Computed values

| Crystal | Symmetry | Functional | V/N [A^3/atom] | measured |
|---|---|---|---|---|
| La6IO12 | No. 148 | r2SCAN | 16 | - |
| Cd2CeK3O6 | No. 12 | r2SCAN | 16 | - |
| PuCoCsCl6 | No. 4 | r2SCAN+U+rVV10 | 30 | - |
| V2Li2SeS3 | No. 156 | r2SCAN | 16 | - |
| half-Heusler yttrium platinum antimonide | - | revTPSS | 23 | volume = 23.05 Å³/atom (diffraction) |
| RbCl2F8 | C2/m | r2SCAN | 16 | - |
| CoGd2Ge2 | No. 12 | r2SCAN | 20 | - |
| Al2ZnLa2 | No. 12 | r2SCAN | 26 | - |